Simulation summary

1. CuGaMoO5 (P-1): r2SCAN formation energy -1.8 eV/atom
2. CuBS2 (P-42m): HSE06 calculated band gap 2.0 eV [experiment: CuBS2 (I-42d): optical gap 3.61 eV (at an unstated temperature, by diffuse reflectance, on a powder)]
3. monoclinic Fe3Al8 (C2/c): r2SCAN bulk modulus 114 GPa
4. TaNb3N4 (P-6m2): a learned potential, Reuss's bound at 300 K, on a structure that the potential relaxed and DFT didn't Reuss bulk modulus at 300 K by a learned potential 333.4 GPa
5. Sr5Ni2Pd11 (R-3m), (0001) surface: r2SCAN surface energy 1.0 J/m2
6. LiSn2N3 (Cmc21), (110) surface: r2SCAN surface energy 1.3 J/m2
7. monoclinic Ca2FeGeO6 (P21/c): r2SCAN density 4.78 g/cm³, energy above competing phases 68 meV/atom, cohesive energy 5.32 eV/atom
8. monoclinic Mg2Al4ZrSiN8 (Pm): r2SCAN formation energy -1.5 eV/atom
9. rhombohedral W4Zn3 (R-3m): r2SCAN magnetic moment 0.0 μB/atom
10. Cs4SiTe4 (P-43m): r2SCAN shear modulus 5 GPa, Young's modulus 12 GPa
11. CrVO4-type AlPO4, (112) surface plane: r2SCAN surface energy 0.7 J/m2
12. orthorhombic Tl2Ca2O5 (Cmc21): r2SCAN bulk modulus 108 GPa